HSE06 gives RbCl3 (R-3m) a calculated VBM–CBM gap of 4.1 eV. WC predicts that Cd2AgSc (Fm-3m) ((111) in-plane biaxial strain of +0.8%) has a calculated VBM–CBM gap of 0.0 eV. HISS predicts that Na2HgSiSe4 (I-42m) has a calculated VBM–CBM gap of 2.0 eV. In experiments on unstrained NaAsS2 (P21/c), the band gap is 2.23 eV. r²SCANh gives NaAsS2 (R-3m) (in the NaAsSe2 lattice) a calculated VBM–CBM gap of 1.5 eV.